Computed values

crystal; space group; system; functional; remark; calculated electronic band gap [eV]; experiment
AlIn2GaAs4; P-42m; -; DFT-PBEsol; -; 0.2; -
B2NP; R3m, #160; -; DFT (LDA); doubtful: the gap is so narrow that the bands may be crossed or inverted; 0.1; -
Al2TeSe; R3m, #160; -; r2SCAN+rVV10; -; 1.2; -
PbZnS2; R3m, #160; -; DFT (r2SCAN); -; 1.2; -
zinc-blende AlN(1 1 0) slab; -; slab thickness = 9.3 Å; HSE06@PBE; -; 3.9; bulk AlN (zincblende, F-43m): band gap = 5.4 eV (indirect)
SnSi2N4(0 1 0) slab; P21/m, #11; slab thickness = 7.6 Å; PBEsol+D3(BJ); doubtful: the gap is so narrow that the bands may be crossed or inverted; 0.1; -
monoclinic InGaO3(0 0 1) slab; C2/m, #12; slab thickness = 17.7 Å; DFT-PBEsol; -; 0.6; bulk InGaO3 (β-Ga2O3 type, C2/m): band gap = 3.3 eV (approximate)
InGa2Al2P5; Pm, #6; -; HSE06@PBE; -; 2.1; -
KC; Immm; (100) surface, 4.7 Å film; HSE03; -; 3.4; -
Hf3VO8; C2/m; -; DFT (r2SCAN); -; 0.4; -
Ga2S3(1 0 0) slab; Imm2, #44; slab thickness = 9.1 Å; PBEsol+D3; -; 1.9; bulk Ga2S3 (monoclinic, Cc): band gap = 3.05 eV (single crystal, 300 K, thermoreflectance)
SnGeSeTe(1 1 0) slab; P4mm, #99; slab thickness = 8.9 Å; TPSS; -; 0.5; -
NiCuSi; F-43m; (110) surface, 5.7 Å film; DFT-PBEsol; -; 0.0; -
ThGeO4; I41/a; -; hybrid DFT (HSE06); -; 6.1; -
wurtzite-derived ZnSiN2(1 0 0) slab; -; slab thickness = 13.1 Å; DFT (r2SCAN); -; 2.5; -
Al2PAs(11-20) slab; R3m, #160; slab thickness = 7.9 Å; hybrid DFT (HSE06); -; 1.9; -
CuPt-ordered Ga2PAs(11-20) slab; R3m, #160; slab thickness = 5.9 Å; DFT-PBE; -; 0.5; bulk Ga2PAs (alloy, F-43m): band gap = 2.0 eV (300 K)
KMo3Te3(0001) slab; P63/m, #176; slab thickness = 9.1 Å; DFT-PBE; -; 0.2; -
cubic K2SiF6; Fm-3m; (110) surface, 8.6 Å film; DFT (r2SCAN); -; 7.9; bulk K2SiF6 (Fm-3m): optical gap = 9.6 eV (powder, 7.3 K, exciton peak in synchrotron VUV luminescence excitation spectrum)
Th2SiGeO8; I-4m2, #119; -; HSEsol; -; 6.2; -
fluorite CdF2; Fm-3m; (111) surface, 12.7 Å film; HSE06@PBE; -; 5.1; bulk CdF2 (cubic fluorite, Fm-3m): band gap = 8.0 eV
PtSi; -; slab model of the (010) surface, thickness t ≈ 7 Å; DFT-PBE; -; 0.0; -
HfCoNiSi2(1 0 0) slab; I-4m2, #119; slab thickness = 3.7 Å; DFT (r2SCAN); -; 0.0; -
CdCl2; P-4m2, #115; 2D form, 2-layer-thick film; PBEsol+D3(BJ); -; 3.3; bulk CdCl2 (R-3m): band gap = 6.4 eV (single crystal, near-normal-incidence reflectance)
WSeTe; P-3m1, #164; 2D form, 2-layer-thick film; DFT (r2SCAN); -; 0.9; -
tiemannite (HgSe); -; (1 1 0) face, slab thickness = 6.7 Å; hybrid DFT (HSE06); -; 1.4; bulk HgSe (F-43m): band gap = 0.0 eV (zero-gap material)
As2FeAlO6; R3m, #160; -; PBEsol0; -; 3.7; -
FeNiZnSn; P4mm, #99; -; DFT-PBE; -; 0.0; -
CdHgS2(1 1 0) slab; Pmn21, #31; slab thickness = 14.6 Å; DFT-PBE; -; 0.8; -
zinc-blende GaN; F-43m, #216; -; GLLB-SC; -; 3.0; band gap = 3.3 eV (zincblende, low temperature)
Sn4Se5S3; Cm, #8; -; mBJ; -; 1.0; -
BAs; P-6m2, #187; 2D form, 2-layer-thick film; rev-vdW-DF2; -; 0.6; bulk BAs (cubic (zinc blende), F-43m): band gap = 1.82 eV (single crystal, 300 K, UV-visible absorption)